First-principles data

Formula, Space group, Case, experiment, Functional, Remark, Result
Cs₄ZnSb₂, "R3̄m, No. 166", -, -, DFT-r2SCAN, -, "mean κ_lat (T = 300 K) 0.495 W/mK; κph(300 K) perpendicular to the c axis 0.522 W/mK; κL,c(300 K) 0.443 W/mK; isotopically pure lattice thermal conductivity κ_pure at 300 K, averaged over x, y and z 0.495 W/mK"
MgZn₂O₃, "I4̄m2, No. 119", (110) in-plane biaxial strain of -1.5%, -, DFT-r2SCAN, -, "mean κ_lat (T = 300 K) 33.81 W/mK; κph(300 K) perpendicular to the c axis 37.76 W/mK; isotopically pure lattice thermal conductivity κ_pure at 300 K, averaged over x, y and z 36.60 W/mK"
Cd₆Se₅S, "P31m, No. 157", -, -, DFT-r2SCAN, -, "mean κ_lat (T = 300 K) 7.141 W/mK; κph(300 K) perpendicular to the c axis 6.931 W/mK; κL,c(300 K) 7.562 W/mK; isotopically pure lattice thermal conductivity κ_pure at 300 K, averaged over x, y and z 7.294 W/mK"
ordered Sc₀.₂₅In₀.₂₅Al₀.₅N, "R3̄m, No. 166", at a pressure of 7.5 GPa, -, PET-OMat-S+D3(BJ) (machine-learned potential), -, "mean κ_lat (T = 300 K) 17.01 W/mK; κph(300 K) perpendicular to the c axis 19.22 W/mK; κL,c(300 K) 12.59 W/mK; isotopically pure lattice thermal conductivity κ_pure at 300 K, averaged over x, y and z 17.02 W/mK"
InB₄N₅, "Imm2, No. 44", at a pressure of 3 GPa, -, PET-OMat-S (machine-learned potential), -, "mean κ_lat (T = 300 K) 52.35 W/mK; isotopically pure lattice thermal conductivity κ_pure at 300 K, averaged over x, y and z 55.60 W/mK"
ordered Cd₀.₅Hg₀.₅S, "P3m1, No. 156", -, -, DFT-PBEsol, doubtful, "mean κ_lat (T = 300 K) 2.370 W/mK; κph(300 K) perpendicular to the c axis 2.598 W/mK; κL,c(300 K) 1.914 W/mK; isotopically pure lattice thermal conductivity κ_pure at 300 K, averaged over x, y and z 2.403 W/mK"
ordered In₀.₂₅Ga₀.₇₅As₀.₅P₀.₅, "Amm2, No. 38", -, -, PET-MAD-S 1.6 (machine-learned potential), -, "mean κ_lat (T = 300 K) 23.72 W/mK; isotopically pure lattice thermal conductivity κ_pure at 300 K, averaged over x, y and z 24.04 W/mK"
GeSiC2, R3m, -1% uniaxial strain along [0001], -, PET-OMAD-S (machine-learned potential), -, "mean κ_lat (T = 300 K) 184.6 W/mK; κph(300 K) perpendicular to the c axis 213.2 W/mK; κL,c(300 K) 127.4 W/mK; isotopically pure lattice thermal conductivity κ_pure at 300 K, averaged over x, y and z 251.9 W/mK"
ordered CaSe₀.₅Te₀.₅, "P4/mmm, No. 123", -, -, PET-OMat-S (machine-learned potential), -, "mean κ_lat (T = 300 K) 5.079 W/mK; κph(300 K) perpendicular to the c axis 5.381 W/mK; κL,c(300 K) 4.475 W/mK; isotopically pure lattice thermal conductivity κ_pure at 300 K, averaged over x, y and z 5.221 W/mK"
cubic boron monoarsenide, -, -, thermal conductivity = 1320 W/(m K) (295 K), DFT-r2SCAN, -, "mean κ_lat (T = 300 K) 1406 W/mK; isotopically pure lattice thermal conductivity κ_pure at 300 K, averaged over x, y and z 1651 W/mK"
BeZnSe₂, "Pmc2₁, No. 26", -, -, DFT-r2SCAN, -, "mean κ_lat (T = 300 K) 18.26 W/mK; isotopically pure lattice thermal conductivity κ_pure at 300 K, averaged over x, y and z 19.79 W/mK"
ordered Sn₀.₂₅Si₀.₇₅, "P3̄m1, No. 164", uniaxially strained by +3% along [0001], -, PET-OMAD-S (machine-learned potential), -, "mean κ_lat (T = 300 K) 33.24 W/mK; κph(300 K) perpendicular to the c axis 39.06 W/mK; κL,c(300 K) 21.60 W/mK; isotopically pure lattice thermal conductivity κ_pure at 300 K, averaged over x, y and z 36.77 W/mK"
cobalt triantimonide skutterudite, -, at a pressure of 0.5 GPa, CoSb3 (Im-3) at ambient pressure: thermal conductivity = 10 W/(m K) (300 K), PET-MAD-S 1.6 (machine-learned potential), -, "mean κ_lat (T = 300 K) 12.02 W/mK; isotopically pure lattice thermal conductivity κ_pure at 300 K, averaged over x, y and z 12.13 W/mK"
GaAl4N5, R3m, -, -, DFT-r2SCAN, -, "mean κ_lat (T = 300 K) 137.9 W/mK; κph(300 K) perpendicular to the c axis 175.2 W/mK; isotopically pure lattice thermal conductivity κ_pure at 300 K, averaged over x, y and z 143.2 W/mK"
2H-YCuO₂, -, -, -, PET-OMat-S (machine-learned potential), -, "mean κ_lat (T = 300 K) 16.92 W/mK; κph(300 K) perpendicular to the c axis 14.56 W/mK; κL,c(300 K) 21.64 W/mK; isotopically pure lattice thermal conductivity κ_pure at 300 K, averaged over x, y and z 17.03 W/mK"
Cd₅HgS₆, "P31m, No. 157", -, -, PET-OMat-S (machine-learned potential), -, "mean κ_lat (T = 300 K) 3.533 W/mK; κph(300 K) perpendicular to the c axis 3.439 W/mK; κL,c(300 K) 3.721 W/mK; isotopically pure lattice thermal conductivity κ_pure at 300 K, averaged over x, y and z 3.600 W/mK"
KBiO2, C2/c, -, -, PET-OMAD-S (machine-learned potential), -, "mean κ_lat (T = 300 K) 1.745 W/mK; isotopically pure lattice thermal conductivity κ_pure at 300 K, averaged over x, y and z 1.747 W/mK"
γ-gallium monoselenide, -, -, "GaSe (P-6m2): thermal conductivity = 16.2 W/(m K) (single crystal, in the basal plane, 300 K, read from curves of Guseinov & Rasulov 1966), thermal conductivity = 2 W/(m K) (single crystal, along c, 300 K, read from curves of Guseinov & Rasulov 1966); GaSe (phase not stated): thermal conductivity = 9 W/(m K) (in the basal plane)", PET-OMAD-S+D3(BJ) (machine-learned potential), -, "mean κ_lat (T = 300 K) 13.21 W/mK; κph(300 K) perpendicular to the c axis 18.35 W/mK; κL,c(300 K) 2.946 W/mK; isotopically pure lattice thermal conductivity κ_pure at 300 K, averaged over x, y and z 13.79 W/mK"
Sr₂ZrO₄, "Pbam, No. 55", -, -, PET-MAD-S 1.6+D3(BJ) (machine-learned potential), -, "mean κ_lat (T = 300 K) 6.621 W/mK; isotopically pure lattice thermal conductivity κ_pure at 300 K, averaged over x, y and z 6.652 W/mK"
tetragonal zircon bismuth vanadium tetraoxide, "I4₁/amd, No. 141", -, "BiVO4 (C2/c): thermal conductivity = 1.74 W/(m K) (polycrystal, 96% dense, 295 K, laser flash diffusivity with DSC heat capacity)", DFT-PBEsol, -, "mean κ_lat (T = 300 K) 2.500 W/mK; κph(300 K) perpendicular to the c axis 2.145 W/mK; κL,c(300 K) 3.209 W/mK; isotopically pure lattice thermal conductivity κ_pure at 300 K, averaged over x, y and z 2.501 W/mK"
fluorite CdF2, Fm-3m, -, "thermal conductivity = 4.4 W/(m K) (300 K, steady-state longitudinal heat flow)", DFT-r2SCAN, doubtful: two programs disagree under PBEsol, "mean κ_lat (T = 300 K) 4.537 W/mK; isotopically pure lattice thermal conductivity κ_pure at 300 K, averaged over x, y and z 4.550 W/mK"
KCuS, P-6m2, -, -, DFT-r2SCAN, doubtful: two programs disagree under PBEsol, "mean κ_lat (T = 300 K) 4.262 W/mK; isotopically pure lattice thermal conductivity κ_pure at 300 K, averaged over x, y and z 4.355 W/mK"
ordered In₀.₂₅Al₀.₇₅N, "P3m1, No. 156", at a pressure of 16 GPa, -, PET-OMAD-S (machine-learned potential), -, "mean κ_lat (T = 300 K) 92.96 W/mK; κph(300 K) perpendicular to the c axis 125.6 W/mK; κL,c(300 K) 27.77 W/mK; isotopically pure lattice thermal conductivity κ_pure at 300 K, averaged over x, y and z 93.34 W/mK"
ordered Mg₀.₅Zn₀.₅Se, "P4̄m2, No. 115", under +2.25% shear between [100] and [001], -, DFT-r2SCAN, -, "mean κ_lat (T = 300 K) 14.53 W/mK; κph(300 K) perpendicular to the c axis 15.29 W/mK; κL,c(300 K) 13.01 W/mK; isotopically pure lattice thermal conductivity κ_pure at 300 K, averaged over x, y and z 15.49 W/mK"
cubic zinc monosulfide, -, under +4.5% shear between [110] and [001], "ZnS (cubic, F-43m): thermal conductivity = 27 W/(m K) (single crystal, undoped)", PET-OMAD-S (machine-learned potential), -, "mean κ_lat (T = 300 K) 37.30 W/mK; isotopically pure lattice thermal conductivity κ_pure at 300 K, averaged over x, y and z 42.55 W/mK"
ordered In₀.₂₅Al₀.₇₅P₀.₅As₀.₅, "P4̄m2, No. 115", uniaxially strained by +2% along [110], -, PET-OMAD-S (machine-learned potential), -, "mean κ_lat (T = 300 K) 14.59 W/mK; κph(300 K) perpendicular to the c axis 17.81 W/mK; κL,c(300 K) 8.170 W/mK; isotopically pure lattice thermal conductivity κ_pure at 300 K, averaged over x, y and z 14.61 W/mK"
ordered Sc₀.₅Al₀.₅N, "I4₁/amd, No. 141", at a pressure of 8 GPa, -, DFT-PBEsol, doubtful, "mean κ_lat (T = 300 K) 14.22 W/mK; κph(300 K) perpendicular to the c axis 13.37 W/mK; κL,c(300 K) 15.93 W/mK; isotopically pure lattice thermal conductivity κ_pure at 300 K, averaged over x, y and z 14.23 W/mK"
LiMgP, P63mc, -, -, DFT-r2SCAN, -, "mean κ_lat (T = 300 K) 7.284 W/mK; κph(300 K) perpendicular to the c axis 7.593 W/mK; κL,c(300 K) 6.664 W/mK; isotopically pure lattice thermal conductivity κ_pure at 300 K, averaged over x, y and z 7.392 W/mK"
alpha-calcium difluoride, -, -, thermal conductivity = 10 W/(m K) (300 K), PET-OMAD-S (machine-learned potential), -, "mean κ_lat (T = 300 K) 8.867 W/mK; isotopically pure lattice thermal conductivity κ_pure at 300 K, averaged over x, y and z 8.911 W/mK"
CaAl₂C₂, "P3̄m1, No. 164", at a pressure of 4 GPa, -, PET-OMat-S+D3(BJ) (machine-learned potential), -, "mean κ_lat (T = 300 K) 34.17 W/mK; κph(300 K) perpendicular to the c axis 39.55 W/mK; κL,c(300 K) 23.42 W/mK; isotopically pure lattice thermal conductivity κ_pure at 300 K, averaged over x, y and z 35.15 W/mK"
BeZn5O6, P31m, -, -, DFT-r2SCAN, -, "mean κ_lat (T = 300 K) 19.96 W/mK; κph(300 K) perpendicular to the c axis 18.86 W/mK; κL,c(300 K) 22.17 W/mK; isotopically pure lattice thermal conductivity κ_pure at 300 K, averaged over x, y and z 21.28 W/mK"
Mg₃NSb, "Pm3̄m, No. 221", -, -, PET-OMat-S+D3(BJ) (machine-learned potential), -, "mean κ_lat (T = 300 K) 8.505 W/mK; isotopically pure lattice thermal conductivity κ_pure at 300 K, averaged over x, y and z 8.751 W/mK"